r2SCAN+U run on Ni4O8Sr (space group P-1) finished: ΔHf = -1.26 eV atom⁻¹
r²SCAN run on awaruite (FeNi3) finished: average energy of a set of vacancies = 1.64 eV
r²SCAN run on Ni3Sb4U3 (space group I-43d) (remark: the magnetic order is undecided) finished: magnetic moment = 0.00 μB per atom
r2SCAN+rVV10 run on bismuth magnesium titanate (space group R3) finished: magnetic moment = 0.00 μB per atom
r²SCAN run on (112)-oriented Ag2BaRbTe4 surface (space group I4mm) finished: surface energy σ = 0.32 J/m^2
r2SCAN+rVV10 run on AgAlMg2S4 (space group Pmn2_1) finished: shear modulus of elasticity = 20 GPa, E = 55 GPa
r2SCAN+U run on calcium pyrovanadate (space group C2/m) finished: ΔHf = -2.92 eV atom⁻¹ [observed: Ca2V2O7 (P-1): formation enthalpy -3083.4 kJ/mol (298 K)]
r2SCAN+rVV10 run on Tm2PbTe (space group R-3m) finished: ΔHf = -1.10 eV atom⁻¹
HSE06+D3 run on OsS16W7 (space group Cm) finished: magnetic moment = 0.08 μB per atom
r²SCAN run on strontium germanate (space group P-1) finished: mean atomic volume = 15.1 Å3/atom [observed: volume 15.06 Å³/atom (diffraction)]
revTPSS run on ThAg2Cd (space group Fm-3m) finished: crystallographic density Dx = 10.63 g cm⁻³, electronic DOS g(EF) = 0.41 per eV per atom
r²SCAN run on TiSe2 (space group Fd-3m), (100) surface (remark: on (100), nearest to Se) finished: final-state energy for H2 dissociation onto adjacent sites (r2SCAN) = 0.24 eV
the RPA on formation and cohesion (on r2SCAN's orbitals) run on barium monogermanide (space group Cmcm) finished: RPA energy of formation ΔEf = -0.66 eV atom⁻¹, E_coh (RPA) = 3.49 eV atom⁻¹
r²SCAN run on RhSi2Sr (space group Cmcm) finished: mean atomic volume = 19.6 Å3/atom
HSEsol run on O16P4RuY3 (space group P1) finished: mean atomic volume = 10.9 Å3/atom
r²SCAN run on (021)-oriented AsMgPSn surface (space group Cc) (remark: may be polar) finished: surface energy σ = 0.76 J/m^2
r2SCAN+rVV10, against HSE06's band edges run on AgGaMg2Te4 (space group I-42m), vanadium at the Ga position finished: donor energy level below the bottom of the conduction band = 1.96 eV, defect acceptor level above the valence band edge = 1.70 eV, depth of the deepest CTL from the closest band edge = 0.48 eV
r²SCAN run on Pd6Pr3Sb5 (space group Pmmn), neutral Sb monovacancy (remark: 4f moments left out) finished: vacancy-induced change in total magnetic moment = 0.00 μ_B
r2SCAN+rVV10 run on (21-30)-oriented Mo3SrTe3 surface (space group P6_3/m) finished: surface energy σ = 0.61 J/m^2
py-sc-fermi, on r2SCAN's energies with HSE06's band edges run on Al2S5Zn2 (space group P2_1), put: acceptor, on: cation, density: 19, kelvin: 700, level: hse06-edges, depth: 2.2 (remark: or more, with a chosen level of 2.2 eV) finished: Fermi level relative to the VBM at 700 K = 1.83 eV
r2SCAN+rVV10 run on NiFe2O4 (space group P4122), (110) surface (remark: about 0.5 eV more on a face of like energy) finished: semilocal ionization energy = 5.44 eV, semi-local DFT electron affinity (EA) = 4.39 eV
r2SCAN+rVV10 run on ThWGe2 (space group Pnma), (010) surface finished: vacuum work function = 3.82 eV
r2SCAN+U run on trivanadium heptoxide (space group C2/c) finished: O vacancy formation energy E_vac at the surface = 2.19 eV
a hydrogen-like model (on r2SCAN+rVV10's band mass) run on 3R-molybdenum diselenide, Ta at the Mo position (remark: a hydrogen-like estimate) finished: defect acceptor level above the valence band edge = 0.08 eV, depth of the deepest CTL from the closest band edge = 0.08 eV